According to HSE06@PBE, a film, in (100) orientation, of HfO2 (about 8 Å thick, with S for the outermost O) has a theoretical band gap of 2.6 eV.
At the HSE06@PBE level, the (100) facet of GeSi5 in Imm2, no. 44 (3.9 Å film, hydrogen-capped) shows a theoretical band gap of 2.9 eV.
Experimentally, bulk RuSi (P213) has a band gap of 0.31 eV (activated resistivity). At the r2SCAN level, the (001) facet of B20 RuSi (9.3 Å film) shows a theoretical band gap of 0.0 eV.
At the HSE06@PBE level, a film, in (11-20) orientation, of ZnSiCS (about 8 Å thick (on the ordered crystal's own axes), with Te for the outermost S) shows a theoretical band gap of 1.5 eV.